Computed values

Calculations on ScCrN2 (scandium chromium nitride) [Fd-3m] with r2SCAN+rVV10 yield a calculated minimum vertical gap between the valence and conduction bands of 1.40 eV. Calculations on BH6InK2 [P2_1/m] with DFT (r2SCAN) yield a calculated minimum vertical gap between the valence and conduction bands of 1.28 eV. With hybrid DFT (HSE06), we obtain for tetragonal strontium magnesium molybdate a calculated minimum vertical gap between the valence and conduction bands of 3.56 eV. Experiment gives Sr2MgMoO6 (I4/m) a band gap of 2.7 eV (powder, diffuse reflectance). With hybrid DFT (HSE06), we obtain for CdO3Po [R-3] a calculated minimum vertical gap between the valence and conduction bands of 2.87 eV. With hybrid DFT (HSE06), we obtain for PtIn2I8 [C2/m] a calculated minimum vertical gap between the valence and conduction bands of 2.63 eV. With DFT (r2SCAN), we obtain for Pt2ZrS4 (platinum zirconium sulfide) [I4_1/a] a calculated minimum vertical gap between the valence and conduction bands of 0.62 eV. Calculations on F3O3PTh [Cc] with hybrid DFT (HSE06) yield a calculated minimum vertical gap between the valence and conduction bands of 7.47 eV. Calculations on CsTlCl3 (cesium thallium trichloride) [P2_1/c] with r2SCAN+rVV10 yield a calculated minimum vertical gap between the valence and conduction bands of 1.88 eV.